Task: estimate the DFT (r2SCAN) result for C15 CaAl2 (Fd-3m).
Answer: lattice constant a 7.967 Å
In experiments on it, a = 8.02 Å (C15 Laves).

Q: What does vdW-DF3-opt2 give for Rb3Ta2AsS11 (Cc)?
A: The lattice constant a is 14.447 Å, the lattice constant b is 12.728 Å, the lattice constant c is 9.546 Å and the cell angle β is 99.31 degrees.

Task: estimate the DFT-LDA result for CuSO4·5H2O (P-1).
Answer: calculated least direct gap 0.70 eV

Task: estimate the HSEsol result for orthorhombic HoCoO3.
Answer: formation energy -2.65 eV per atom

Task: estimate the DFT (PBE) result for As2O5 (P2_12_12_1).
Answer: calculated least direct gap 1.49 eV

Task: estimate the r²SCAN0 result for PbFeO(BO3) (Pnma).
Answer: volume 12.5 Å³ per atom
As measured, it has a volume of 12.39 Å³/atom (293 K, diffraction).

Task: estimate the hybrid DFT (HSE06) result for LiSrAl3N4 (P-1).
Answer: volume 11.4 Å³ per atom

Q: What does DFT (r2SCAN) give for Heusler Ni2ZrSn?
A: The volume is 15.4 Å³ per atom.
As measured, it has a volume of 15.45 Å³/atom (diffraction).

Task: estimate the vdW-DF2 result for KY(TeO3)2 (Pnma).
Answer: lattice constant a 13.881 Å, lattice constant b 6.140 Å and lattice constant c 8.885 Å
As measured, it has a = 13.563, b = 5.991, c = 8.56 Å (298 K, diffraction, on the paper's own axes).

Task: estimate the vdW-DF2 result for NaB3O5 (P2_1/c).
Answer: formation energy -2.59 eV per atom
Experimentally, it has a formation enthalpy of -2299.1 kJ/mol, or -2.6476 eV/atom (monoclinic, 298 K).

Task: estimate the DFT (PBE) result for CdSb-type ZnAs.
Answer: volume 20.1 Å³ per atom
In the lab, ZnAs (Pbca) shows a volume of 19.49 Å³/atom (300 K, diffraction).

Task: estimate the revPBE+D3 result for Ca2InNbO6 (P2_1/c).
Answer: static dielectric constant 29.1
As measured, Ca(In0.5Nb0.5)O3 (alloy, perovskite) has a static permittivity of 30 (ceramic, microwave frequency).

Task: estimate the LC-ωPBE result for thio-LISICON Li4GeS4 (r2SCAN-optimized structure).
Answer: calculated band gap 8.60 eV
When it is measured, the band gap is 4.13 eV (orthorhombic).

Q: What does vdW-DF2 give for LaV2Al20 (Fd-3m)?
A: The volume is 17.5 Å³ per atom.
In the lab, LaV2Al20 (Fd-3m) shows a volume of 16.99 Å³/atom (293 K, diffraction).

Q: What does hybrid DFT (HSE06) give for ReSi (P213)?
A: The volume is 13.4 Å³ per atom.
When ReSi (P213) is measured, the volume is 13.61 Å³/atom (diffraction).

Task: estimate the MACE-MPA-0 (a learned potential that was trained on PBE), at its own relaxed structure and not DFT's result for CePt (Cmcm).
Answer: formation energy -1.08 eV per atom
In experiments on it, the formation enthalpy is -207.6 kJ/mol (298 K, high temperature calorimetry).

Task: estimate the r²SCANh result for SbSeI (Pnma).
Answer: volume 33.8 Å³ per atom
Measurements on it find a volume of 31.15 Å³/atom (diffraction).

Task: estimate the r²SCAN+D3 result for RhSi (P2_1/c).
Answer: volume 12.9 Å³ per atom
As measured, it has a volume of 13.04 Å³/atom (diffraction).

Task: estimate the DFT (PBEsol) result for cubic BAs.
Answer: formation energy -0.04 eV per atom

Q: What does HSEsol give for α-Na3PS4?
A: The lattice constant a is 6.885 Å and the lattice constant c is 7.031 Å.
Experimentally, it has a = 6.952, c = 7.076 Å (tetragonal, diffraction).

Q: What does r²SCAN+rVV10 give for tetragonal BiOBr (remark: without LO-TO splitting)?
A: The highest zone-center phonon is 472 cm⁻¹.

Task: estimate the LC-ωPBE result for rhombohedral Sb2Te3 (R-3m) (structure from r2SCAN with the rVV10 vdW correction).
Answer: calculated least direct gap 3.56 eV

Q: What does PBE+D3 give for PtTe (R-3m)?
A: The formation energy is -0.31 eV per atom.

Q: What does r²SCAN0 give for rock salt HfN?
A: The elastic constant C33 is 640 GPa, the elastic constant C44 is 136 GPa and the elastic constant C66 is 136 GPa.
Experimentally, HfN (Fm-3m) has a C44 of 150 GPa (rock salt).

Task: estimate the vdW-DF2 result for melilite-type Sr2CdGe2OS6.
Answer: calculated least direct gap 1.90 eV
In the lab, it shows a band gap of 2.95 eV (optical).

Task: estimate the r²SCANh result for YbVO4 (I41/amd).
Answer: calculated band gap 3.17 eV
In the lab, it shows an optical gap of 3.79 eV (at an unstated temperature, by optical absorption, on a single crystal).

Task: estimate the revPBE result for shandite-type Co3Sn2S2.
Answer: magnetic moment 0.14 μB per atom
When it is measured, the net moment is 0.129 μB/atom (roughly, at 2 K, by SQUID magnetometry, on a single crystal).

Q: What does vdW-DF3-opt2 give for BiCu3S3 (P2_12_12_1)?
A: The lattice constant a is 6.560 Å, the lattice constant b is 7.480 Å and the lattice constant c is 10.608 Å.
Experimentally, it has a = 6.716, b = 7.723, c = 10.395 Å (diffraction, on the paper's own axes).

Q: What does vdW-DF2 give for antifluorite Na2Te?
A: The lattice constant a is 7.383 Å.
Measurements on it find a = 7.31 Å (fluorite, X-ray diffraction).

Task: estimate the PBE0 result for sursassite Mn2Al3Si3O11(OH)3.
Answer: volume 9.1 Å³ per atom
Measurements on it find a volume of 9.33 Å³/atom (diffraction).

Q: What does MS2 give for Pt2B (P6_3/mmc)?
A: The lattice constant a is 2.892 Å and the lattice constant c is 10.331 Å.

Q: What does vdW-DF3-opt2 give for α-NaVO3 (C2/c)?
A: The formation energy is -2.46 eV per atom.
In the lab, NaVO3 (C2/c) shows a formation enthalpy of -274.04 kcal/mol (298 K).